Crystal & Symmetry & System & experiment & Method & Remark & Result \\
\hline
NbWO$_{4}$ & Pmn2$_{1}$ & +3.6% biaxial strain in the (001) plane, other dimensions held & - & GGA-PBEsol & - & D(E) averaged from about 0.4 eV below to about 0.4 eV above E$_{F}$ 0.480 states/eV per atom \\
Ti$_{5}$TaC$_{6}$ & C2/m & - & - & LDA & - & D(E) averaged from about 0.4 eV below to about 0.4 eV above E$_{F}$ 0.212 states/eV per atom \\
CaHfPd$_{10}$ & P6/mmm & - & - & GGA-PBEsol & - & D(E) averaged from about 0.4 eV below to about 0.4 eV above E$_{F}$ 0.753 states/eV per atom \\
W$_{5}$MoN$_{6}$ & P3m1 & +2.25% shear strain between [0001] and [1-100] & - & GGA-PBE & - & D(E) averaged from about 0.4 eV below to about 0.4 eV above E$_{F}$ 0.658 states/eV per atom \\
NbMnB$_{4}$ & Pmmm & - & - & GGA-PBEsol & - & D(E) averaged from about 0.4 eV below to about 0.4 eV above E$_{F}$ 0.392 states/eV per atom; largest on-site spin moment 1.983 Bohr magnetons \\
Sn$_{4}$C$_{9}$Si$_{3}$ & P3m1 & at 6 GPa & - & GGA-PBE & - & D(E) averaged from about 0.4 eV below to about 0.4 eV above E$_{F}$ 0.170 states/eV per atom \\
ZrTi$_{3}$Si$_{4}$ & Cmc2$_{1}$ & - & - & RPBE & - & D(E) averaged from about 0.4 eV below to about 0.4 eV above E$_{F}$ 0.396 states/eV per atom \\
hexagonal Mg$_{2}$Ni & P6$_{2}$22 & - & - & LDA & - & D(E) averaged from about 0.4 eV below to about 0.4 eV above E$_{F}$ 0.488 states/eV per atom \\
TiCoSi & Pnma & - & - & GGA-PBE & - & D(E) averaged from about 0.4 eV below to about 0.4 eV above E$_{F}$ 0.792 states/eV per atom \\
LiPrTl$_{2}$ & R-3m & -3.6% biaxial strain in the (10-10) plane & - & GGA-PBE & - & D(E) averaged from about 0.4 eV below to about 0.4 eV above E$_{F}$ 1.308 states/eV per atom; largest on-site spin moment 2.155 Bohr magnetons; ΔE vs. the undeformed cell 11.03 meV/atom; average in-plane stress (σ$_{xx}$ + σ$_{yy}$)/2 (tensile > 0) -1.926 GPa \\
TaNb$_{2}$Ru$_{9}$ & P4/mmm & - & - & GGA-PBEsol & - & D(E) averaged from about 0.4 eV below to about 0.4 eV above E$_{F}$ 1.122 states/eV per atom \\
CrVO$_{4}$ (chromium(III) vanadate) & Pmn2$_{1}$ & - & CrVO4 (Cmcm): ordered moment 2.1 μB (powder, for Cr, 4.2 K, low-resolution neutron diffraction) & GGA-PBEsol & - & D(E) averaged from about 0.4 eV below to about 0.4 eV above E$_{F}$ 0.475 states/eV per atom; largest on-site spin moment 1.766 Bohr magnetons \\
Fe$_{2}$GeC$_{4}$ & Fd-3m & on the lattice of Fe2GeO4 & - & GGA-PBEsol & - & D(E) averaged from about 0.4 eV below to about 0.4 eV above E$_{F}$ 0.629 states/eV per atom; electron spin polarization in an energy window around E$_{F}$ -8.49 %; largest on-site spin moment 1.562 Bohr magnetons \\
HfNb$_{2}$N$_{3}$ & P2/m & - & - & SCAN & - & D(E) averaged from about 0.4 eV below to about 0.4 eV above E$_{F}$ 0.395 states/eV per atom \\
cementite (Fe3C) & Pnma & - & - & LDA & - & D(E) averaged from about 0.4 eV below to about 0.4 eV above E$_{F}$ 0.804 states/eV per atom; electron spin polarization in an energy window around E$_{F}$ -28.60 %; largest on-site spin moment 2.087 Bohr magnetons \\
Ti$_{2}$CoAuP$_{2}$ & Pmn2$_{1}$ & on the lattice of Mn2CoAuP2 & - & PW91 & - & D(E) averaged from about 0.4 eV below to about 0.4 eV above E$_{F}$ 0.786 states/eV per atom \\
HfTi$_{3}$Si$_{4}$ & Pmc2$_{1}$ & - & - & GGA-PBE & - & D(E) averaged from about 0.4 eV below to about 0.4 eV above E$_{F}$ 0.405 states/eV per atom; total energy with respect to the P21/m-ordered phase 3.266 meV/atom \\
Ge$_{2}$Au$_{2}$Te$_{5}$ & P-3m1 & P-3m1 order with 14% unlike pairs & - & rVV10 & - & D(E) averaged from about 0.4 eV below to about 0.4 eV above E$_{F}$ 0.467 states/eV per atom; energy relative to the P-3m1 ordering with 29% unlike pairs -20.81 meV/atom \\
Sc$_{3}$P$_{2}$ & P4/m & -1.5% biaxial strain in the (001) plane & - & LDA & - & D(E) averaged from about 0.4 eV below to about 0.4 eV above E$_{F}$ 0.852 states/eV per atom \\
Hf$_{3}$Nb$_{3}$CN$_{5}$ & P3m1 & - & - & GGA-PBE & - & D(E) averaged from about 0.4 eV below to about 0.4 eV above E$_{F}$ 0.369 states/eV per atom \\
WVO$_{4}$ & Pmma & -1% uniaxial strain along [100] & - & GGA-PBE & - & D(E) averaged from about 0.4 eV below to about 0.4 eV above E$_{F}$ 0.516 states/eV per atom; electron spin polarization in an energy window around E$_{F}$ 29.38 %; largest on-site spin moment 1.390 Bohr magnetons; ΔE vs. the undeformed cell 0.214 meV/atom; σ (uniaxial, tension positive) -0.339 GPa \\
Fe$_{2}$CoNiB$_{2}$ & Pma2 & +0.5% biaxial strain in the (001) plane & - & GGA-PBEsol & - & D(E) averaged from about 0.4 eV below to about 0.4 eV above E$_{F}$ 0.904 states/eV per atom; electron spin polarization in an energy window around E$_{F}$ -29.31 %; largest on-site spin moment 1.753 Bohr magnetons; ΔE vs. the undeformed cell 0.470 meV/atom; average in-plane stress (σ$_{xx}$ + σ$_{yy}$)/2 (tensile > 0) 1.912 GPa \\
Au$_{2}$CuSn$_{3}$ & C2/m & -3.6% biaxial strain in the (100) plane & - & r²SCAN & - & D(E) averaged from about 0.4 eV below to about 0.4 eV above E$_{F}$ 0.346 states/eV per atom; ΔE vs. the undeformed cell 26.36 meV/atom; average in-plane stress (σ$_{xx}$ + σ$_{yy}$)/2 (tensile > 0) -5.622 GPa \\
ThMoB$_{4}$ & Cmmm & - & - & r²SCAN & - & D(E) averaged from about 0.4 eV below to about 0.4 eV above E$_{F}$ 0.330 states/eV per atom; shear modulus (VRH average) 193.0 GPa; E$_{VRH}$ 450.3 GPa; Poisson's ratio (Hill) 0.166; polycrystalline P-wave velocity 7.308 km s⁻¹; v$_{t}$ (polycrystal) 4.623 km s⁻¹ \\
WRe$_{3}$B$_{8}$ & Imm2 & +2.4% biaxial strain in the (001) plane & - & GGA-PBE & - & D(E) averaged from about 0.4 eV below to about 0.4 eV above E$_{F}$ 0.268 states/eV per atom \\
LiFe$_{2}$ZnAs$_{2}$ & Pmma & - & - & LDA & - & D(E) averaged from about 0.4 eV below to about 0.4 eV above E$_{F}$ 0.586 states/eV per atom \\
Mn3S4 & Fd-3m & - & - & r²SCAN & not the ground state & D(E) averaged from about 0.4 eV below to about 0.4 eV above E$_{F}$ 0.412 states/eV per atom; electron spin polarization in an energy window around E$_{F}$ 98.51 %; largest on-site spin moment 4.266 Bohr magnetons \\
MnFe$_{2}$Ni$_{9}$ & Cmmm & +1.6% biaxial strain in the (001) plane, other dimensions held & - & LDA & - & D(E) averaged from about 0.4 eV below to about 0.4 eV above E$_{F}$ 0.964 states/eV per atom; electron spin polarization in an energy window around E$_{F}$ -27.10 %; largest on-site spin moment 3.077 Bohr magnetons \\
RuIr3O8 & Cmmm & - & - & GGA-PBE & - & D(E) averaged from about 0.4 eV below to about 0.4 eV above E$_{F}$ 0.492 states/eV per atom \\
Hf$_{5}$CuSn$_{3}$ & P6$_{3}$/mcm & - & - & GGA-PBEsol & - & D(E) averaged from about 0.4 eV below to about 0.4 eV above E$_{F}$ 0.704 states/eV per atom \\
Hf2ZrMoN4 & P3m1 & - & - & GGA-PBEsol & - & D(E) averaged from about 0.4 eV below to about 0.4 eV above E$_{F}$ 0.404 states/eV per atom \\
Ti & P6/mmm & - & - & LDA & - & D(E) averaged from about 0.4 eV below to about 0.4 eV above E$_{F}$ 1.153 states/eV per atom \\